Simulation summary

CrAsSiO (Pmmn, #59), spins up-down-up-down by r2SCAN => maximum local spin moment 3.325 μ_B, relative energy (ferromagnetic start = 0) -115.6 meV per Cr atom
CoMoWTi (Imm2, #44) by r2SCAN+rVV10 => V/N 15 A^3/atom
C4H8N10O8 (P-1, #2), +3% biaxial strain in the (001) plane, other dimensions held by HSE06+D3(BJ) => computed smallest direct gap 3.842 eV
MoSe2 (P-6m2), at 1 GPa by revTPSS => electron band mass 0.61 m₀; vs lab value: MoSe2 (1H monolayer, P63/mmc): electron mass 0.8 m_e (monolayer, temperature dependence of Shubnikov-de Haas oscillation amplitude)
Ge2SSe (Pmn21), -0.8% biaxial strain in the (010) plane by GW (G0W0@PBE) => computed band-gap energy 1.1 eV; vs lab value: unstrained Ge2SSe (alloy, Pnma): band gap 1.38 eV (polarised absorption and photoreflectance)
WY2 (I4/mmm, #139) by AM05 => V/N 25 A^3/atom
Sn5Ba3 (Cmcm, #63), +3% biaxial strain in the (001) plane, other dimensions held by SG4 => strain energy per atom 13.54 meV per atom, mean in-plane normal stress in the tension-positive convention 2.091 GPa
NiTa3W2 (P4/mmm, #123) by optB88-vdW (remark: doubtful: it includes the strain energy of another functional's geometry) => ΔE_f 0.1 eV/atom
VBaF6 (R-3m, #166) by GAM => maximum local spin moment 1.049 μ_B
Ni5CoFe6 (P2/m, #10), at 6 GPa by r2SCAN => density of states within about 0.4 eV of the Fermi energy 0.641 states/eV per atom, spin polarization ratio near the Fermi energy -58.36 %, maximum local spin moment 2.806 μ_B
Zr2PtS6 (P-31m) by rev-vdW-DF2 => absorption edge at α = 10 μm⁻¹ 1.392 eV, reflectivity at 589 nm 40.04 %, index of refraction n for 589 nm light 3.482, imaginary part of the refractive index at 589 nm 1.772, index of refraction n for 193 nm light 1.838, imaginary part of the refractive index at 193 nm 1.540
ZnIr3Re2 (P4/mmm, #123) by PBEsol => density of states within about 0.2 eV of the Fermi energy 0.666 states/eV per atom
NbHfS4 (P-3m1, #164) by HSE06 => computed band-gap energy 0.0 eV
RuNb5 (Cmmm, #65) by r2SCAN => density of states within about 0.2 eV of the Fermi energy 0.738 states/eV per atom
NiRuMo2Si2 (R3m, #160) by PBEsol+DMFT => largest paramagnetic-state d-shell local moment at long times 0.473 μ_B, max. instantaneous d moment 1.847 μ_B, quasiparticle mass renormalization 1.246
RbSnBi (P63mc) by SevenNet-0 (machine-learned potential) => V/N 43 A^3/atom
Pd2Ni2In2BiSb (Pm) by r2SCAN => ΔE_f -0.3 eV/atom
Pb5STe4 (R-3m, #166) by r2SCAN => computed band-gap energy 0.9 eV
Sn3U (P4/mmm, #123) by LDA => computed band-gap energy 0.0 eV; vs lab value: Sn3U (Pm-3m): band gap 0 eV (a metal, no gap)
C15 Fe2La (Fd-3m, #227) by PBEsol => compression modulus 95 GPa
Co2RhLiC (P4/mmm, #123) by PBEsol+SOC => computed band-gap energy 0.0 eV
manganese disulphide (R-3m, #166) by rVV10 => magnetic moment per atom 1.0 Bohr magnetons per atom
Pt2MnSc (P4/mmm, #123), -2.4% biaxial strain in the (001) plane by WC => local orbital moment on the most magnetic species 0.053 μ_B, mean in-plane normal stress in the tension-positive convention -6.226 GPa
Sr3BaLiB3N6 (R-3m, #166) by HSE06+BSE => binding energy of the first direct exciton 0.634 eV, energy of the first bright exciton 3.611 eV, n at 589 nm including e–h interaction 2.129